Computed values

| Formula | Space group | Theory | εs | measured |
|---|---|---|---|---|
| CaTi2O5 | Pbam | r2SCAN | 28.4 | - |
| SiC | P3m1 | r2SCAN | 9.9 | SiC (6H, P63mc): static permittivity 9.66 |
| Mn2Ti3O8 | C2/m | r2SCAN+U and HSE06 | 33.5 | - |
| talc (Mg3Si4O10(OH)2) | P-1 | r2SCAN and r2SCAN+rVV10 | 5.3 | static permittivity 8.9 (talc, single crystal, 298 K, along optic axis) |
| CaCoTeO6 | C2 | r2SCAN+U and HSE06 | 10.5 | - |
| TlMnF4 | C2/c | r2SCAN+U and HSE06 | 14.0 | - |
| WMo2Te6 | P-6m2 | r2SCAN and r2SCAN+rVV10 | 15.1 | - |
| CsGdS2 | R-3m | r2SCAN+rVV10 and HSE06 | 11.7 | - |
| orthorhombic silicon monophosphide | Cmc2_1 | r2SCAN and r2SCAN+rVV10 | 9.3 | - |
| C14H20Cl2N2Na2O7S2 | C2 | r2SCAN and r2SCAN+rVV10 | 3.9 | - |
| Mo2Si4O7(PO4)4 | P-1 | r2SCAN+U and HSE06 | 5.9 | - |
| potassium lutetium double tungstate | C2/c | r2SCAN | 13.0 | - |
| orthorhombic bismuth manganese trioxide | - | r2SCAN+U and HSE06 | 73.2 | BiMnO3 (monoclinic distorted perovskite, C2/c): static permittivity 18.5 (single crystal, 300 K, infrared reflectivity) |
| frankdicksonite (barium difluoride) | - | r2SCAN | 7.7 | static permittivity 7.32 |
| Sr2Al2SiO7 | P2_1 | r2SCAN | 7.6 | - |
| Ca3TeSe2 | P-3m1 | r2SCAN and r2SCAN+rVV10 | 11.1 | - |
| sodium monouranate | Pbam | r2SCAN | 10.3 | - |
| BeB2C2 | Pmmn | r2SCAN | 10.0 | - |
| manganese(II) aluminate spinel | Fd-3m | PBEsol+U | 9.1 | - |
| Rb2B12H12 | Fm-3 | r2SCAN | 3.9 | - |
| ZnSc2GeO6 | R3 | r2SCAN | 18.1 | - |
| Sr6CdHf(BO3)6 | R-3 | r2SCAN | 11.9 | - |
| bismuth trioxide | P-42_1c | r2SCAN | 34.1 | Bi2O3 (P21/c): static permittivity 18.2 (298 K, at 2 MHz) |
| tetragonal La2CoO4 | I4/mmm | r2SCAN+U and HSE06 | 53.0 | - |
| BaZnGeSe4 | Ama2 | r2SCAN and r2SCAN+rVV10 | 9.1 | - |
| CrNbF6 | P-1 | r2SCAN+U and HSE06 | 6.5 | - |
| RhSnSbO6 | P4_2nm | r2SCAN | 10.8 | - |
| Nb2FeNiSn2 | I-42d | r2SCAN | 38.3 | - |
| SrLa4Si3O13 | P63 | r2SCAN | 15.4 | - |
| Ag2CdSiS4 | I-42m | r2SCAN | 8.9 | - |
| Ag2HgSiSeS3 | Cm | r2SCAN | 13.8 | - |
| Sr6Sb2AsP | P2_1/c | r2SCAN and r2SCAN+rVV10 | 18.1 | - |